rhombohedral YCoH6 (R-3m) was studied in GAM, where its volume equals 7.6 Å³/atom.
In the lab, unstrained CdTe (F-43m) shows a volume of 34.01 Å³/atom (diffraction). Within SCAN+rVV10, zinc-blende CdTe (F-43m) (+4.5% uniaxial strain along [110]) is found to have a volume of 34.8 Å³/atom.
Within GGA-PBEsol, triclinic AgMnInS3 (P1) (-1% biaxial strain in the (001) plane) is found to have a volume of 22.2 Å³/atom.
Within r2SCAN+D3(BJ), trigonal TaWMo2S8 (P3m1) (+1.5% biaxial strain in the (0001) plane) is found to have a volume of 18.7 Å³/atom.
Experiment gives Au3Zn (Cmce) a volume of 16.26 Å³/atom (diffraction). Au3Zn (P4/mmm) was studied in HSE, where its volume equals 16.7 Å³/atom.
tetragonal Na3H2F (I4/mmm) was studied in vdW-DF2, where its volume equals 13.4 Å³/atom.
Within SevenNet-l3i5 (machine-learned potential), tetragonal NaGaGeO4 (I-4) is found to have a volume of 14.9 Å³/atom.
Within r²SCAN, tetragonal SrMgZnGa2 (I-4m2) (+1.5% biaxial strain in the (110) plane) is found to have a volume of 22.4 Å³/atom.